With HSE06, we obtain for rhombohedral TbBiO3 in #161 (remark: 4f levels left out) a theoretical Eg^dir of 4.71 eV.
Calculations on Zn2Sn2AsP3 in C2 with HSE06 yield a theoretical Eg^dir of 1.40 eV, a mass per unit volume of 4.75 g/cm3 and an energy above the lowest-energy combination of other phases of 3 meV atom⁻¹.
Calculations on monoclinic AlGeO3 in #12 with HSE06 yield a theoretical Eg^dir of 6.15 eV and a theoretical band gap with SOC of 5.85 eV.
With r²SCAN, we obtain for orthorhombic Sr3AsP in #62 a theoretical Eg^dir of 1.33 eV.
With HSE06, we obtain for monoclinic SrFeTeO6 in #5 a theoretical Eg^dir of 2.20 eV and a theoretical band gap with SOC of 2.04 eV.
With r2SCAN0, we obtain for orthorhombic SrZn2O3 in #36 a theoretical Eg^dir of 4.35 eV, a mass per unit volume of 5.27 g/cm3 and an energy above the lowest-energy combination of other phases of 24 meV atom⁻¹.
Calculations on rhombohedral NaSr3SbO6 in #167 with HSE06 yield a theoretical Eg^dir of 5.11 eV.
Calculations on orthorhombic SbAsSe3 in #62 with HSE06+D3 yield a theoretical Eg^dir of 0.91 eV, a mass per unit volume of 5.97 g/cm3 and an energy above the lowest-energy combination of other phases of 10 meV atom⁻¹.
Calculations on orthorhombic Sm3GaS6 in #36 with HSE06 (remark: 4f levels left out) yield a theoretical Eg^dir of 3.01 eV and a theoretical band gap with SOC of 2.93 eV.
Calculations on monoclinic BaTi5O11 (barium pentatitanate) in #14 with HSE06 yield a theoretical Eg^dir of 4.29 eV.
With r2SCAN+rVV10, we obtain for triclinic Ca2V2O7 (calcium pyrovanadate) in #2 a theoretical Eg^dir of 3.27 eV. Measurements on it find a band gap of 2.67 eV (powder, UV-visible absorption edge).
With HSE06, we obtain for monoclinic MgPtAu2O4 in #12 a theoretical Eg^dir of 1.84 eV, a theoretical band gap with SOC of 1.39 eV, a mass per unit volume of 11.02 g/cm3 and an energy above the lowest-energy combination of other phases of -14 meV atom⁻¹.
Calculations on AgPbI3 in Cmc21 with HSE06+D3 yield a theoretical Eg^dir of 3.06 eV, a mass per unit volume of 6.13 g/cm3 and an energy above the lowest-energy combination of other phases of 35 meV atom⁻¹.
Calculations on tetragonal Cu2InBSe4 in #82 with r2SCANh yield a theoretical Eg^dir of 1.66 eV, a mass per unit volume of 5.75 g/cm3 and an energy above the lowest-energy combination of other phases of 28 meV atom⁻¹.
With HSE06, we obtain for orthorhombic K2PtS2 in #71 a theoretical Eg^dir of 3.09 eV.
With r²SCAN, we obtain for α-hafnium oxide phosphate a theoretical Eg^dir of 5.76 eV.
Calculations on tetragonal NaAlSe2 in #122 with r2SCAN+rVV10 yield a theoretical Eg^dir of 3.30 eV.
Calculations on monoclinic Sr9Cu2Zn4O14 in #12 with r²SCAN yield a theoretical Eg^dir of 2.34 eV.
Calculations on rhombohedral K2W(O2)4 in #167 with r2SCANh yield a theoretical Eg^dir of 3.91 eV, a theoretical band gap with SOC of 3.90 eV, a mass per unit volume of 3.95 g/cm3 and an energy above the lowest-energy combination of other phases of 299 meV atom⁻¹.
Calculations on rhombohedral In4Se3S in #160 with HSE06 yield a theoretical Eg^dir of 1.28 eV.
With HSE06, we obtain for rhombohedral As2TeSe2 in #160 a theoretical Eg^dir of 0.93 eV.
Calculations on monoclinic LiVO3 in C2/c with r²SCAN yield a theoretical Eg^dir of 3.54 eV. Experiment gives it a band gap of 3.1 eV (powder, 295 K, diffuse reflectance).
Calculations on monoclinic Cu2ZnSiTe3S in #8 with HSE06 yield a theoretical Eg^dir of 1.26 eV.
With HSE06+D3, we obtain for orthorhombic Be(OH)2 (beryllium hydroxide) in #19 a theoretical Eg^dir of 7.69 eV, a mass per unit volume of 2.02 g/cm3 and an energy above the lowest-energy combination of other phases of 21 meV atom⁻¹. When Be(OH)2 (P212121) is measured, the density is 1.92 g/cm³ (behoite (β)).